Computed values

We ran r²SCAN on trigonal Ga3Al2BN6 in P3m1 and found that its formation energy is -0.9 eV/atom.

We ran r²SCAN on monoclinic Al4N3P in Cm and found that its lowest optical phonon at the zone centre (negative if imaginary) is 160.0 cm⁻¹.

We ran r²SCAN on cubic TiNi4Cu in F-43m and found that its formation energy is -0.2 eV/atom.

When TiCrIr6 in P4/mmm is calculated with HSE, the net magnetic moment is 0.2 μB/atom.

When cubic perovskite BaFeO3 is calculated with rSCAN, the volume is 12 Å³/atom. In the lab, BaFeO3 (R3m) shows a volume of 13.08 Å³/atom (293 K, diffraction).

We ran HSE03 on monoclinic Cu2Au2Ag in C2/c ((001) plane strained biaxially by -0.75%) and found that its volume is 15 Å³/atom.

We ran GGA-PBEsol on Ag2SrGeCl6 in R3 (remark: without LO-TO splitting) and found that its highest zone-center phonon frequency is 232 cm-1.

We ran r2SCAN+D3(BJ) on trigonal HfSi4C5 in P3m1 and found that its static dielectric constant is 13.

We ran r²SCAN on tetragonal CaAuNiGe2 in I-4m2 and found that its lowest optical phonon at the zone centre (negative if imaginary) is 24.90 cm⁻¹.

We ran r²SCAN on hexagonal Sc2SbBi in P6_3/mmc (4 GPa) and found that its change in volume is -5.251 %.

When rhombohedral lithium azide in R-3m is calculated with mBEEF (remark: doubtful), the hole mass (harmonic mean over directions) is 2.148 m_e.

When InBiO4 in Cmmm is calculated with r²SCAN, the lattice constant a is 6.807 Å, the lattice constant b is 7.062 Å, the lattice constant c is 3.355 Å, the density is 7.985 g/cm³ and the mean distance to the nearest neighbour is 2.107 Å.